We ran DFT-PBEsol on Cl3 Co1 Na1 (Cmcm, #63) and found that its formation energy per atom is -1.0 eV per atom.
We ran DFT (LDA) on spinel CuCo2O4 and found that its net magnetic moment μ is 0.1 μ_B/atom.
We ran PET-OMat-S (machine-learned potential) on HfZr3O8 (Pmm2) (remark: without LO-TO splitting) and found that its maximum zone-center phonon frequency (no LO-TO splitting) is 685 cm^-1.
Experiment gives Pt3 V1 (Pm-3m) a volume of 14.49 Å³/atom (diffraction). We ran DFT (LDA) on Pt3 V1 (Pm-3m, #221) and found that its volume per atom is 14 Å3/atom.
When Co3 Fe1 Ni3 Ru1 (P-4m2, #115) (under uniaxial strain of -2% in the [100] direction) is calculated with MACE-MPA-0 (machine-learned potential), the total energy per atom referenced to zero strain is 2.308 meV atom⁻¹ and the uniaxial stress (+ tensile, − compressive) is -3.132 GPa.
We ran DFT-PBEsol on Tl2MnGeTe4 (I-42m) (-1.2% biaxial strain in the (001) plane) and found that its max. atomic spin moment m_s is 3.942 Bohr magnetons, its total energy per atom referenced to zero strain is 1.047 meV atom⁻¹ and its average in-plane normal stress (+ tensile, − compressive) is -0.491 GPa.
We ran GFN1-xTB (tight binding) on a sheet of WMoS2Se2 (+1.6% biaxial strain in its plane) and found that its computed direct gap E_g,dir is 1.535 eV.
We ran DFT-PBE on Ba1 Cu2 O2 (I41/amd, #141) and found that its computed energy gap is 1.4 eV.
When Li1 S1 Sc1 Te1 (Pmm2, #25) ((001) in-plane biaxial strain of -1%) is calculated with DFT-PBEsol (remark: without LO-TO splitting), the maximum zone-center phonon frequency (no LO-TO splitting) is 426 cm^-1.
Measurements on Cu (Fm-3m) find a C44 of 75.6 GPa (cubic, single crystal), a Poisson's ratio of 0.35 (fcc, 293 K), a longitudinal speed of sound of 5.01 km/s (298 K), a transverse speed of sound of 2250 m/s (polycrystal, ultrasonic) and a Debye temperature of 344 K (fcc, 0 K, from elastic constants). When Cu (Fm-3m) is calculated with DFT-PBE, the c44 is 81.92 GPa, the polycrystalline Poisson's ratio ν (Hill average) is 0.338, the longitudinal wave velocity of the polycrystalline aggregate is 4.929 km/s, the v_t (polycrystal) is 2.437 km/s and the θ_D from the mean sound velocity is 357.0 K.
When C4 Si3 V1 (P3m1, #156) (in the unit cell of NbSi3C4) is calculated with DFT (r2SCAN), the net magnetic moment μ is 0.1 μ_B/atom.
When Hf1 N2 V1 (P4/mmm, #123) (FM ordering) is calculated with DFT (r2SCAN) (remark: doubtful), the volume per atom is 11 Å3/atom.
We ran GFN1-xTB (tight binding) on InGa3N4 (P3m1) and found that its volume per atom is 14 Å3/atom.
When As1 Ga1 In3 N3 (Amm2, #38) (under +3% shear between [001] and [100]) is calculated with GFN1-xTB (tight binding), the total energy per atom referenced to zero strain is 1.038 meV atom⁻¹ and the stress in shear is 0.639 GPa.
Measurements on unstrained WP2 (Cmc21) find a band gap of 0 eV (a metal, no gap). When monoclinic WP2 (under uniaxial strain of -1.6% in the [010] direction) is calculated with DFT-PBE, the computed energy gap is 0.0 eV.
When O6 Pb2 Ti1 Zr1 (Pmm2, #25) (at p = 5 GPa) is calculated with DFT-PBEsol, the computed energy gap is 2.3 eV.